Calculations on a free-standing 2D crystal of orthorhombic GeSe (1L nanosheet) with GLLB-SC (remark: doubtful) yield a me* of 0.19 m_e.
With DFT-PBEsol, we obtain for MgSn2Br6 (#162) a directional harmonic mean hole mass ⟨1/mh*⟩⁻¹ of 0.501 m_e, a polycrystalline shear modulus in the Voigt-Reuss-Hill approximation of 10.84 GPa, a polycrystalline Young's modulus (Hill) of 29.32 GPa, an elastic modulus C11 of 43.83 GPa and an elastic modulus C12 of 26.38 GPa.
With DFT (r2SCAN), we obtain for the (110) surface of VCoSi (#216) (d_slab = 11.5 Å) a conduction band minimum below the vacuum level of 4.43 eV.
Calculations on PdNb2S3Se3 (#8) with r2SCAN+D3(BJ) yield an average layer spacing d_avg of 5.987 Å.
With DFT-PBEsol, we obtain for the (010) surface of HfZrO4 (#11) (d_slab = 3.6 Å) an ionization potential (IP) of 6.14 eV.
With DFT (LDA), we obtain for the (10-10) surface of K2ClBr (R-3m) (6.4 Å film) a surface formation energy of 0.36 J m-2.
With DFT (r2SCAN), we obtain for the (11-20) surface of In3Ga2P2As3 (#160) (d_slab = 6.2 Å) a calculated direct gap Eg,dir of 0.980 eV.
Calculations on ScSi2NbO8 (#119) with PBE0 yield a calculated E_gap of 5.36 eV.
With DFT (r2SCAN), we obtain for Si substituting for P (Si_P) (site 3 of 3) in Ga4Al2P3As3 (#156) (sublattice concentration 1/9) a substitutional energy of 2.09 eV.
Calculations on the (110) surface of Y2PtZn (#123) (d_slab = 10.1 Å) with DFT-PBE yield an average nearest-neighbor distance ⟨dNN⟩ of 2.921 Å, a distance between the top and bottom atomic planes of the slab of 7.555 Å and a minimum interatomic distance of 2.851 Å.
Calculations on the (10-10) surface of ZrN (#194) (d_slab = 8.2 Å) with DFT-PBE yield a density of states N(E) averaged over approximately EF ± 0.2 eV of 0.381 states/eV per atom.
Calculations on a free-standing 2D crystal of WMoS2Se2 (#8) (1L nanosheet) with optB88-vdW yield a directional harmonic mean hole mass ⟨1/mh*⟩⁻¹ of 0.542 m_e.
With DFT (LDA), we obtain for the (100) surface of ZrTiSi2 (#31) (d_slab = 7.5 Å) a density of states N(E) averaged over approximately EF ± 0.2 eV of 0.605 states/eV per atom.
With DFT-PBE, we obtain for Ti substituting for Na (Ti_Na) in C15 NaPt2 (sublattice concentration 1/8) (remark: doubtful) a substitutional energy of -0.45 eV.
Calculations on BiRuO3 (#161) with DFT-PBEsol (remark: doubtful) yield a density of states N(E) averaged over approximately EF ± 0.4 eV of 0.626 states/eV per atom.
Calculations on tetragonal BiOCl (#129) with PBE+D3(BJ) yield a maximum zone-centre vibrational frequency of the computational cell of 489.6 cm-1.
Calculations on a neutral Cd-on-Zn antisite in CdZn3S4 (P-43m) (32-atom cell, from the pure elements) with DFT-PBE yield an E_form of 0.40 eV.
Calculations on Cl substituting for S (Cl_S) in Y4P2S3 (#187) (sublattice concentration 1/9) with DFT-PBEsol (remark: doubtful: it includes the strain energy of another functional's geometry) yield a substitutional energy of 0.04 eV.
With r2SCAN+D3(BJ), we obtain for TaMoS4 (C2/m) a calculated E_gap of 0.00 eV.
With PBE0, we obtain for Ta substituting for Sn (Ta_Sn) (site 2 of 4) in Sn4S5Se3 (#156) (x_Ta = 8.33%) (remark: doubtful) a total spin magnetic moment of the cell of 0.500 Bohr magnetons and a maximum spin magnetic moment on a single atom of 0.199 Bohr magnetons.
With LAK, we obtain for the (111) surface of antifluorite K2S (d_slab = 12.9 Å) a conduction band minimum below the vacuum level of 0.99 eV.
With DFT (r2SCAN), we obtain for Ge3As4 (#215) a formation energy per atom of -0.01 eV/atom.
Calculations on CuFeTi2O6 (#146) with DFT-PBEsol yield a unit cell dimension a of 5.040 Å and a cell length c of 13.81 Å.
When Ge (Fd-3m) is measured, the volume is 22.64 Å³/atom (298 K, diffraction). Calculations on Ge (#63) with PET-OMat-S (machine-learned potential) yield a mean atomic volume of 24.0 A^3/atom.